Calculated properties

Calculations on Ba5H2O2I4 (space group Cmcm, #63) with r²SCAN+rVV10 yield a theoretical direct band gap of 4.22 eV. With HSE06, we obtain for ordered Sn0.5Ge0.5F2 (space group P21, #4) a theoretical direct band gap of 5.17 eV. With HSE06, we obtain for KY(CO3)F2 (space group R3m, #160) a theoretical direct band gap of 7.54 eV. With HSE06, we obtain for ZrIrBi (space group F-43m) a theoretical direct band gap of 0.91 eV. With r2SCAN, we obtain for AlVO4 (space group P42/mmc) a theoretical direct band gap of 2.49 eV. Calculations on Ba3Sc2O6 (space group I4/mmm, #139) with HSE06 yield a theoretical direct band gap of 3.42 eV. Calculations on K4ZnP2 (space group R-3m) with HSE06 yield a theoretical direct band gap of 1.70 eV. Calculations on ZrGeTe4 (space group Cmc21, #36) with HSE06+D3 yield a theoretical direct band gap of 0.64 eV, a density of 6.85 g/cm^3 and an energy above the convex hull of competing phases of -19 meV/atom. With HSE06, we obtain for BaSn(BO3)2 (space group P312, #149) a theoretical direct band gap of 4.83 eV. With HSE06, we obtain for CaMgGe2N4 (space group I-4) a theoretical direct band gap of 3.60 eV. With HSE06, we obtain for (NO)(BrF6) (space group R3) a theoretical direct band gap of 3.45 eV. With r²SCAN+rVV10, we obtain for BaHfS3 (space group Pnma) a theoretical direct band gap of 1.53 eV. With HSE06, we obtain for NaCaBi (space group P4/nmm, #129) a theoretical direct band gap of 1.19 eV and a density of 4.11 g/cm^3. Calculations on wolframite-type scandium orthotantalate (space group P2/c, #13) with HSE06 yield a theoretical direct band gap of 5.83 eV. With r²SCAN+D4, we obtain for metavanadic acid (space group Cc, #9) a theoretical direct band gap of 2.73 eV. With HSE06, we obtain for Rb2MoO2F4 (space group Ama2, #40) a theoretical direct band gap of 5.16 eV. Calculations on Rb2K2H3(OH) (space group Fmm2, #42) with HSE06 yield a theoretical direct band gap of 4.37 eV. With HSE06, we obtain for molybdenum(VI) sulfide (space group P-1, #2) a theoretical direct band gap of 1.62 eV. With HSE06, we obtain for caesium aluminate (space group Immm, #71) a theoretical direct band gap of 5.34 eV. With HSE06, we obtain for strontium indium oxide (space group Fd-3m, #227) a theoretical direct band gap of 3.33 eV, a density of 6.00 g/cm^3 and an energy above the convex hull of competing phases of 33 meV/atom. Experimentally, SrIn2O4 (orthorhombic, Pnma) has a band gap of 3.67 eV (powder, diffuse reflectance). With r²SCAN+rVV10, we obtain for tin(II) sulfate (space group C2, #5) a theoretical direct band gap of 3.93 eV. Calculations on Hg2SCN (space group C2/m, #12) with optB88-vdW yield a theoretical direct band gap of 0.69 eV. Calculations on Li3Al2Ta3O12 (space group R3, #146) with HSE06 yield a theoretical direct band gap of 5.53 eV and a theoretical Eg (with SOC) of 5.36 eV. Calculations on Si5H4 (space group Imm2, #44) with HSE06 yield a theoretical direct band gap of 2.61 eV.